First-principles data

Calculations on B2K3Nb3O12 [P-62m, no. 189] with DFT (r2SCAN) (remark: has imaginary modes; without LO-TO splitting) yield a highest phonon wavenumber at q = 0 (without LO–TO splitting) of 1324 cm-1.
With DFT (r2SCAN), we obtain for B3F12Sr [P63/m, no. 176] (remark: without LO-TO splitting) a highest phonon wavenumber at q = 0 (without LO–TO splitting) of 1020 cm-1.
With r2SCAN+U, we obtain for Ni2O8P2Sr [P-1, no. 2] (remark: without LO-TO splitting) a highest phonon wavenumber at q = 0 (without LO–TO splitting) of 1149 cm-1.
Calculations on O2V(M) with PBEsol+U (remark: has imaginary modes; without LO-TO splitting) yield a highest phonon wavenumber at q = 0 (without LO–TO splitting) of 801 cm-1. As measured, it has a highest zone-centre phonon of 710 cm⁻¹ (low-temperature phase, infrared-active, E perpendicular to a_m, infrared spectroscopy).
With r2SCAN+U, we obtain for F6GeW [R-3, no. 148] (remark: has imaginary modes; without LO-TO splitting) a highest phonon wavenumber at q = 0 (without LO–TO splitting) of 607 cm-1.
With r2SCAN+rVV10, we obtain for NiC6N2H4Br2 [Pmc21] (remark: without LO-TO splitting) a highest phonon wavenumber at q = 0 (without LO–TO splitting) of 3221 cm-1.
With DFT (r2SCAN), we obtain for the barium zinc indium oxide Ba3Zn5In2O11 [F-43m, no. 216] (remark: without LO-TO splitting) a highest phonon wavenumber at q = 0 (without LO–TO splitting) of 614 cm-1.
Calculations on lautite (AsCuS) with DFT (r2SCAN) (remark: without LO-TO splitting) yield a highest phonon wavenumber at q = 0 (without LO–TO splitting) of 370 cm-1.
Calculations on CLaN2O2Y [P3m1, no. 156] with DFT (r2SCAN) (remark: without LO-TO splitting) yield a highest phonon wavenumber at q = 0 (without LO–TO splitting) of 2110 cm-1.
With r2SCAN+rVV10, we obtain for BaGa2GeSe6 [P1, no. 1] (remark: without LO-TO splitting) a highest phonon wavenumber at q = 0 (without LO–TO splitting) of 293 cm-1.
Calculations on Ge2MgNiO6 [C2/c, no. 15] with r2SCAN+U (remark: without LO-TO splitting) yield a highest phonon wavenumber at q = 0 (without LO–TO splitting) of 887 cm-1.
Calculations on the indium oxide In2O3 [Pbcn, no. 60] with DFT (r2SCAN) (remark: without LO-TO splitting) yield a highest phonon wavenumber at q = 0 (without LO–TO splitting) of 619 cm-1. Measurements on In2O3 (cubic bixbyite, Ia-3) find a highest zone-centre phonon of 636.2 cm⁻¹ (single crystal, 10 K, Raman spectroscopy).
With DFT (r2SCAN), we obtain for Bi2BrGdO4 [P4/mmm, no. 123] (remark: without LO-TO splitting) a highest phonon wavenumber at q = 0 (without LO–TO splitting) of 534 cm-1.
Calculations on the barium erbium oxide Ba3Er4O9 [R32, no. 155] with DFT (r2SCAN) (remark: without LO-TO splitting) yield a highest phonon wavenumber at q = 0 (without LO–TO splitting) of 685 cm-1.
With r2SCAN+rVV10, we obtain for Se5TeY4 [C2/m, no. 12] (remark: without LO-TO splitting) a highest phonon wavenumber at q = 0 (without LO–TO splitting) of 224 cm-1.
Calculations on the yttrium hafnium nitride YHf3N4 [P63/mmc, no. 194] with DFT (r2SCAN) (remark: without LO-TO splitting) yield a highest phonon wavenumber at q = 0 (without LO–TO splitting) of 529 cm-1.
Calculations on KGd(SO4)2·H2O [P21/c, no. 14] with DFT (r2SCAN) (remark: without LO-TO splitting) yield a highest phonon wavenumber at q = 0 (without LO–TO splitting) of 3664 cm-1.
With r2SCAN+rVV10, we obtain for the magnesium indium tin arsenide MgIn2SnAs4 [I-42m, no. 121] (remark: without LO-TO splitting) a highest phonon wavenumber at q = 0 (without LO–TO splitting) of 296 cm-1.
With DFT (r2SCAN), we obtain for intermetallic MgHfNi2Bi2 [I-42d, no. 122] (remark: without LO-TO splitting) a highest phonon wavenumber at q = 0 (without LO–TO splitting) of 234 cm-1.
Calculations on Ag3AuSe2 [I4132] with DFT (r2SCAN) (remark: without LO-TO splitting) yield a highest phonon wavenumber at q = 0 (without LO–TO splitting) of 212 cm-1.
With r2SCAN+U+rVV10, we obtain for CrH2P3O10·2H2O [P2/c, no. 13] (remark: without LO-TO splitting) a highest phonon wavenumber at q = 0 (without LO–TO splitting) of 3735 cm-1.
With r2SCAN+U, we obtain for the barium lanthanum molybdenum oxide Ba2LaMoO6 [P21/c, no. 14] (remark: without LO-TO splitting) a highest phonon wavenumber at q = 0 (without LO–TO splitting) of 760 cm-1.
With DFT (r2SCAN), we obtain for BaSnGe3O9 [P-6c2] (remark: without LO-TO splitting) a highest phonon wavenumber at q = 0 (without LO–TO splitting) of 916 cm-1. Experiment gives BaSnGe3O9 (P-6c2) a highest zone-centre phonon of 904 cm⁻¹ (powder, Raman).
With r2SCAN+U, we obtain for BiMoF6 [R-3] (remark: without LO-TO splitting) a highest phonon wavenumber at q = 0 (without LO–TO splitting) of 560 cm-1.